{"compound": "rhombohedral Sr3NiPtO6", "space_group": "R-3c, #167", "method": "r²SCAN", "max. atomic spin moment m_s [Bohr magnetons]": 1.627}
{"compound": "triclinic C6H16CoN10O8", "space_group": "P-1, #2", "system": "(001) in-plane biaxial strain of +2.4%", "method": "r2SCAN+D3(BJ)", "max. atomic spin moment m_s [Bohr magnetons]": 2.677}
{"compound": "NiWO4", "space_group": "P2/c", "system": "-2% biaxial strain in the (010) plane", "lab value": "unstrained NiWO4 (P2/c): ordered moment 2.25 μB (single crystal, for Ni, single-crystal neutron diffraction)", "method": "HSE06", "max. atomic spin moment m_s [Bohr magnetons]": 1.720, "median optical transition energy [eV]": 8.120}
{"compound": "CdMoF6", "space_group": "R-3", "system": "on the lattice of ZnMoF6", "method": "HSE06", "max. atomic spin moment m_s [Bohr magnetons]": 1.723}
{"compound": "monoclinic UV2O6", "space_group": "C2/m, #12", "method": "GGA-PBEsol", "max. atomic spin moment m_s [Bohr magnetons]": 1.362}
{"compound": "rhombohedral KIrF6", "space_group": "R-3m, #166", "method": "LMBJ", "max. atomic spin moment m_s [Bohr magnetons]": 1.606}
{"compound": "Cu2CrI6", "space_group": "R3", "method": "HSE06", "max. atomic spin moment m_s [Bohr magnetons]": 3.201}
{"compound": "monoclinic Sr2CoGa2O6", "space_group": "C2/m, #12", "method": "PBEsol+SOC", "max. atomic spin moment m_s [Bohr magnetons]": 2.544, "largest orbital moment magnitude on any atom [Bohr magnetons]": 0.153}